Within r²SCAN+U, Rb2LiFeF6 [Fm-3m, #225] is found to have an electron density of states mass of 30 m_e, an effective density of conduction states at 300 K of 4e+21 per cm³, a distance to the next conduction band of its spin of 0.00 eV, a hole mass of 3.3 m_e, a hole density of states mass of 4.8 m_e and an effective density of valence states at 300 K of 2.6e+20 per cm³.
Within r2SCAN, MgMn4P2 [Cmmm, #65] is found to have a net magnetic moment of 0.00 μB/atom.
Within r²SCAN+rVV10, Zr4GeTe4 [C2/m] is found to have an elastic constant (C11) of 98.9 GPa, an elastic constant (C12) of 45.1 GPa, an elastic constant (C13) of 29.0 GPa, an elastic constant (C22) of 109 GPa, an elastic constant (C23) of 15.5 GPa and an elastic constant (C33) of 131 GPa.
Within r2SCAN, Y4MnOSe6 [P63mc] is found to have a field gradient Vzz (Mn) of 0.65 ×10²¹ V/m², a field gradient's asymmetry (Mn) of 0.03, a quadrupole coupling size (Mn) of 5.20 MHz, a highest NQR line (Mn) of 1.56 MHz, a field gradient Vzz (O) of 0.77 ×10²¹ V/m² and a field gradient's asymmetry (O) of 0.03.
Ni14GeSb [P4/mmm, #123] was studied in r2SCAN, where its quadrupole coupling size (Sb) equals 52.4 MHz and its highest NQR line (Sb) equals 15.7 MHz.
Within r²SCAN shifted to the HSE06 gap, Rb2Tl4O7 [P-31m, #162] is found to have a refractive index at 589 nm (across c) of 2.52 and a refractive index at 589 nm (along c) of 2.34.
Within r2SCAN, Ti5AuIn2 [I4/mmm, #139] is found to have a states at Fermi level with spin-orbit coupling of 0.74 per eV per atom.
BaCu2GeSeS3 [P1, #1] was studied in r²SCAN + spin-orbit coupling, where its r2SCAN gap with the coupling equals 0.80 eV.
Within r²SCAN+U, Tl2YNpCl8 [P2/m] is found to have a sizes of spin moments (with spin-orbit coupling, Np) of 3.55 μB and a net spin moment (with spin-orbit coupling) of 3.88 μB per formula unit.
Zr2VN2 [C2/m, #12] was studied in r2SCAN, where its unscreened plasma energy of free electrons equals 3.48 eV, its least unscreened plasma energy over polarisations equals 2.25 eV, its lowest plasmon equals 15.54 eV, its sunlight absorbed by an opaque piece equals 45 %, its daylight through a 10 nm film equals 24 % and its width of hyperbolic range equals 0.00 eV.
Within r2SCAN, Tl2Ra3O6 [I4/mmm] is found to have an absorption of a small sphere in water (400 to 700 nm) of 7.7 μm²/μm³ and an absorption of a small sphere in water (700 to 1350 nm) of 3.7 μm²/μm³.
Within r²SCAN+rVV10, Ba4SbTeI2 [P2/m, #10] is found to have a theoretical band gap of 0.00 eV.
ScHf2Zr5 [I4/mmm, #139] was studied in r2SCAN, where its quadrupole coupling size (Hf) equals 371 MHz and its highest NQR line (Hf) equals 74.1 MHz.
Ni24Ir5 [I-43m, #217] was studied in r²SCAN + spin-orbit coupling, where its spin magnetisation equals 0.82 T.
Within r²SCAN+U, AgNi3(HPO4)2(PO4) [C2/c, #15] is found to have a volume of 10.1 Å³/atom. Measurements on AgNi3(HPO4)2(PO4) (C2/c) find a volume of 10.13 Å³/atom (293 K, diffraction).
Within r2SCAN, La3Ni7Al2 [R-3m, #166] is found to have an electrons per atom (filled shells, La 5d) of 2.5, a band centre from the Fermi level (filled shells, La 5d) of -2.58 eV, an electrons per atom (filled shells, La 4f) of 0.2, a band centre from the Fermi level (filled shells, La 4f) of -1.77 eV, an electrons per atom (filled shells, Ni 3d) of 8.8 and a band centre from the Fermi level (filled shells, Ni 3d) of -1.95 eV.
ZrSn2Br8 [C2/m, #12] was studied in r²SCAN+rVV10, where its formation energy equals -1.13 eV/atom.
Within r²SCAN+rVV10, KPrTe2 [R-3m, #166] is found to have an electron density of states mass of 1.3 m_e, an effective density of conduction states at 300 K of 3.6e+19 per cm³, a distance to the next conduction band of 1.98 eV, a hole mass of 0.55 m_e, a hole density of states mass of 1.0 m_e and an effective density of valence states at 300 K of 2.6e+19 per cm³.
Within r2SCAN, UMn5P3 [Pnma, #62] is found to have an elastic constant (C11) of 187 GPa, an elastic constant (C12) of 65.1 GPa, an elastic constant (C13) of 34.1 GPa, an elastic constant (C22) of 186 GPa, an elastic constant (C23) of 64.9 GPa and an elastic constant (C33) of 212 GPa.
C12H17ClO3 [P-1, #2] was studied in r²SCAN+rVV10, where its electron mass (at 3° from [011]) equals 8.9 m_e and its electron mass (at 21° from [110]) equals 27 m_e.
Within r2SCAN, Ce3Pm4YN8 [R-3m] is found to have a mean Bader basin volume (Ce) of 17.6 Å³, a mean Bader basin volume (Pm) of 17.1 Å³, a mean Bader basin volume (Y) of 13.7 Å³ and a mean Bader basin volume (N) of 15.5 Å³.
Within r2SCAN, VMnB [P-62m, #189] is found to have a nearest neighbours (Mn–B) of 2.06 Å and a nearest neighbours (V–B) of 2.28 Å.
Ba3YPd2O9 [P6_3/mmc, #194] was studied in r2SCAN, where its plasma frequency equals 0.76 eV, its rms Fermi velocity equals 0.82 ×10⁵ m/s, its resistivity times mean free path equals 78.3 ×10⁻¹⁶ Ω m², its lowest plasma frequency equals 0.55 eV, its highest plasma frequency equals 1.05 eV and its resistivity times mean free path along best axis equals 44.4 ×10⁻¹⁶ Ω m².
Ca2Ag3In2 [C2/m, #12] was studied in r2SCAN, where its plasma frequency equals 4.33 eV, its rms Fermi velocity equals 5.86 ×10⁵ m/s, its resistivity times mean free path equals 17.1 ×10⁻¹⁶ Ω m², its lowest plasma frequency equals 2.93 eV, its highest plasma frequency equals 5.59 eV and its resistivity times mean free path along best axis equals 11.1 ×10⁻¹⁶ Ω m².
Within r2SCAN, SrCu3Zr4O12 [Im-3, #204] is found to have a distance to the next valence band of its spin of 0.00 eV.
Within r2SCAN, SrGa2GeO6 [C2/c, #15] is found to have an energy above hull of 84 meV/atom, a cohesive energy of 5.07 eV/atom and a density of 4.64 g/cm³.
Within r²SCAN+rVV10, C15H8O4 [P-1, #2] is found to have an electrons per atom (filled shells, C 2p) of 2.6, a band centre from the valence band top (filled shells, C 2p) of -4.88 eV, an electrons per atom (filled shells, H 1s) of 0.7, a band centre from the valence band top (filled shells, H 1s) of -5.84 eV, an electrons per atom (filled shells, O 2p) of 4.6 and a band centre from the valence band top (filled shells, O 2p) of -3.71 eV.
La4NiAl [P2_1/m, #11] was studied in r2SCAN, where its states at the Fermi level per eV per atom of its element (La 5d) equals 0.95, its states at the Fermi level per eV per atom of its element (La 4f) equals 0.10, its states at the Fermi level per eV per atom of its element (Ni 3d) equals 0.31 and its states at the Fermi level per eV per atom of its element (Al 3p) equals 0.51.
Within r2SCAN, PbAm2Si2S8 [Cc, #9] is found to have a nearest neighbours (Si–S) of 2.11 Å, a nearest neighbours (Am–S) of 2.78 Å and a nearest neighbours (Pb–S) of 2.85 Å.
Within r2SCAN, Hf2CoIr2CuGa2 [P-4m2, #115] is found to have a states at the Fermi level per eV per atom of its element (Hf 5d) of 0.52, a states at the Fermi level per eV per atom of its element (Co 3d) of 0.35, a states at the Fermi level per eV per atom of its element (Ir 5d) of 0.35, a states at the Fermi level per eV per atom of its element (Cu 3d) of 0.19, a states at the Fermi level per eV per atom of its element (Ga 4s) of 0.032 and a states at the Fermi level per eV per atom of its element (Ga 4p) of 0.30.
Within r²SCAN+rVV10, GdO(NO3) [Aem2] is found to have a Neel temperature of 5.9 K, a mean field temperature of 15 K, a Curie Weiss temperature of -18 K, a magnon bandwidth of 1.1 meV, a fastest magnon speed of 0.33 km/s and a slowest magnon speed of 0.02 km/s.
Within r²SCAN+rVV10, SrNiBi2 [P4/nmm] is found to have a nearest neighbours (Ni–Bi) of 2.61 Å, a nearest neighbours (Bi–Bi) of 3.23 Å and a nearest neighbours (Sr–Ni) of 3.40 Å.